First-principles data

monoclinic Nb4Ti (space group C2/m)
functional: HSEsol
D(E) averaged from about 0.2 eV below to about 0.2 eV above E_F: 0.966 states/eV per atom

orthorhombic VLiMgO4 (space group Cmcm), external pressure of 2.5 GPa
functional: vdW-DF2
min. optical phonon freq. at Γ (imag. as negative): 115.8 1/cm

rutile tin(IV) oxide (space group P42/mnm), +2% equibiaxial strain in (100), other strain components zero
functional: LDA (VWN)
calculated direct gap E_g,dir: 0.447 eV
experiment: unstrained SnO2 (P42/mnm): band gap = 3.6 eV (300 K, optical)

3R-NbS2 (space group R3m), +0.75% shear strain between [11-20] and [1-100]
functional: optB88-vdW
min. optical phonon freq. at Γ (imag. as negative): 206.9 1/cm

rhombohedral Al4InP4As (space group R3m)
functional: PET-MAD-S 1.6+D3(BJ) (machine-learned potential)
arithmetic mean of the Voigt and Reuss shear moduli: 41.41 GPa
aggregate Young's modulus Y (VRH): 105.1 GPa
elastic stiffness coefficient c11: 138.7 GPa
elastic stiffness coefficient c12: 48.34 GPa
elastic stiffness coefficient c13: 39.12 GPa
elastic stiffness coefficient c33: 152.4 GPa

cubic lanthanum oxide fluoride (space group F-43m)
functional: B1WC
calculated direct gap E_g,dir: 6.561 eV

rhombohedral CsBrF2 (space group R-3m), -1.5% (0001) biaxial strain
functional: PBEsol
total (electronic + ionic) dielectric constant: 8

CaMgSi2N4 (space group I-4)
functional: B3PW91
calculated direct gap E_g,dir: 5.695 eV

rhombohedral Sc2GeTe4 (space group R-3m)
functional: LDA
volume per atom: 29 Å^3/atom

monoclinic CaClI (space group C2/m)
functional: HSE06+D3
calculated direct gap E_g,dir: 5.373 eV

Ba2La2O2S3 (space group C2/m)
functional: HISS
calculated electronic band gap: 3.6 eV

LaAu2Sn2 (space group I4/mmm)
functional: RPA@r²SCAN
E_f: -0.6 eV/atom